{"formula": "NaBiF6", "sg": "R-3", "xc": "r2SCAN", "a [angstrom]": 5.310, "cell parameter along the c axis [angstrom]": 15.37, "measured": "a = 5.468, c = 15.16 Å (powder XRD)"}
{"formula": "scandium(III) sulfide", "sg": "R3̄c, #167", "xc": "HSE06", "a [angstrom]": 6.454, "cell parameter along the c axis [angstrom]": 17.55, "mass per unit volume [g/cm3]": 2.928, "mean distance to the closest neighbouring atom [angstrom]": 2.555, "shortest interatomic contact [angstrom]": 2.555, "measured": "Sc2S3 (Fddd): density 2.917 g/cm³ (x-ray)"}
{"formula": "Sc₂ZrGa₂", "sg": "P4/mbm, #127", "case": "Sn_Ga defect, site fraction 1/12", "xc": "r2SCAN", "a [angstrom]": 7.665, "cell parameter along the c axis [angstrom]": 3.452, "average bond length at the dopant site (11 nearest neighbors) [angstrom]": 3.045, "per-atom volume change ΔV/V_0 [%]": 1.224}
{"formula": "In5NAs2Sb2", "sg": "Cm", "xc": "PBEsol", "a [angstrom]": 7.383, "cell parameter along the b axis [angstrom]": 4.268, "cell parameter along the c axis [angstrom]": 17.88, "mass per unit volume [g/cm3]": 5.841, "mean distance to the closest neighbouring atom [angstrom]": 2.543, "average distance d_avg from As to the 4 nearest atoms [angstrom]": 2.627}